Computed values

Q: What does DFT (r2SCAN) give for Mg2Pt3Al [P4/mmm, tetragonal]?
A: The ΔH_f is -0.99 eV/atom.

Task: estimate the r²SCAN+rVV10 result for TiNiSb [F-43m, cubic].
Answer: ΔH_f -0.56 eV/atom

Q: What does DFT-PBE give for tetragonal WSi2 [I4/mmm, tetragonal]?
A: The ΔH_f is -0.34 eV/atom.
Experiment gives it a formation enthalpy of -0.325 eV/atom (298 K).

Task: estimate the DFT (r2SCAN) result for Sr2Pt11Au6 [R-3m].
Answer: ΔH_f -0.32 eV/atom

Task: estimate the DFT (r2SCAN) result for NiGe2 [Cmce].
Answer: ΔH_f -0.09 eV/atom

Q: What does DFT (r2SCAN) give for Ta2VCo3 [P63/mmc]?
A: The ΔH_f is -0.18 eV/atom.

Task: estimate the r²SCAN+U result for Ca5Co3O8 [F222, orthorhombic].
Answer: ΔH_f -2.46 eV/atom

Q: What does r²SCANh give for GeS2 [I-42d, tetragonal]?
A: The ΔH_f is -0.41 eV/atom.
When GeS2 (P21/c) is measured, the formation enthalpy is -125 kJ/mol (at 298 K, by fluorine bomb calorimetry).